- BN in P-6m2, hexagonal: DFT (LDA) cell volume per atom 8.7 Å3/atom [measured: BN (F-43m): volume = 5.91 Å³/atom (diffraction)]
- Pt2Si (platinum silicide) in I4/mmm, tetragonal: DFT-PBE cell volume per atom 15.8 Å3/atom [measured: volume = 15.49 Å³/atom (diffraction)]
- Sr-Ca compound Sr3Ca in Pm-3m, cubic: DFT-PBE cell volume per atom 51.4 Å3/atom
- Ta2O5 in Cmmm: DFT (LDA) cell volume per atom 13.6 Å3/atom [measured: Ta2O5 (Pmmm): volume = 12.73 Å³/atom (diffraction)]
- MgSiO3 in C2/m, monoclinic: DFT-PBEsol cell volume per atom 9.2 Å3/atom [measured: MgSiO3 (Pbca): volume = 10.41 Å³/atom (diffraction)]
- Na6S5O in P31m, trigonal: DFT-PBEsol cell volume per atom 20.8 Å3/atom
- SnPtS2Se2 in P2/m: rev-vdW-DF2 cell volume per atom 22.5 Å3/atom
- TiNbB2 (titanium niobium boride) in Amm2, orthorhombic: MACE-MPA-0 (machine-learned potential) cell volume per atom 11.1 Å3/atom
- TiVO4 (titanium vanadium oxide) in Cmmm, orthorhombic: SevenNet-l3i5 (machine-learned potential) cell volume per atom 10.5 Å3/atom
- CaH2O2 in P-3m1: r2SCAN+D3(BJ) cell volume per atom 10.5 Å3/atom [measured: volume = 11.04 Å³/atom (diffraction)]
- SnPt4Se10 (tin platinum selenide) in C2/m, monoclinic: PBE+D3(BJ) cell volume per atom 20.8 Å3/atom
- GeSi4C5 in Cm, monoclinic: GFN1-xTB (tight binding) cell volume per atom 11.5 Å3/atom
- Pb4SnSeTe4 in Imm2, orthorhombic: CHGNet 0.3.0 (machine-learned potential) cell volume per atom 33.9 Å3/atom
- Ni-Ir compound NiIr in P4/mmm, tetragonal: DFT-r2SCAN cell volume per atom 12.4 Å3/atom
- FeAlGaF9 (iron aluminum gallium fluoride) in P3m1, trigonal: DFT-PBE cell volume per atom 13.6 Å3/atom
- TaNbO5 in Amm2: SevenNet-l3i5 (machine-learned potential) cell volume per atom 14.3 Å3/atom
- ZrSiC2 in P3m1, trigonal: DFT-PBEsol cell volume per atom 13.1 Å3/atom
- NbMoAs4 (niobium molybdenum arsenide) in P1, triclinic: PET-OMAD-S (machine-learned potential) cell volume per atom 17.2 Å3/atom
- Ca3MgSe4 (calcium magnesium selenide) in Pm-3m, cubic: DFT (LDA) cell volume per atom 23.4 Å3/atom
- η2-AlCu: EAM (force field) cell volume per atom 13.4 Å3/atom [measured: volume = 14.03 Å³/atom (diffraction)]
- InAl3AsBi3 in Cm, monoclinic: DFT-PBEsol cell volume per atom 30.7 Å3/atom
- GaScO3 (gallium scandium oxide) in C2/m, monoclinic: SevenNet-l3i5 (machine-learned potential) cell volume per atom 12.2 Å3/atom
- Y2Sc3AlN6 in C2/m: DFT-PBE cell volume per atom 12.1 Å3/atom
- MgS (magnesium sulfide) in F-43m, cubic: MACE-MPA-0 (machine-learned potential) cell volume per atom 23.2 Å3/atom [measured: MgS (Fm-3m): volume = 17.61 Å³/atom (diffraction)]
- Si2As2O in Cmc21, orthorhombic: MACE-MPA-0 (machine-learned potential) cell volume per atom 21.2 Å3/atom
- NbWMoReS8 in Pmm2: r2SCAN+rVV10 cell volume per atom 18.1 Å3/atom
- HfZrO4 in Pmmn: revPBE cell volume per atom 11.7 Å3/atom
- PdPtAs4 (palladium platinum arsenide) in P-1, triclinic: PET-OMAD-S (machine-learned potential) cell volume per atom 19.8 Å3/atom
- Pt6SiGe3 in C2/m, monoclinic: DFT-PBE cell volume per atom 16.2 Å3/atom
- VW2N3 in Amm2: PET-OMat-S (machine-learned potential) cell volume per atom 9.8 Å3/atom
- Mg3ICl5 in P31m, trigonal: r2SCAN+rVV10 cell volume per atom 24.8 Å3/atom
- Ba3PbS4O12 in Pm, monoclinic: DFT-PBEsol cell volume per atom 15.8 Å3/atom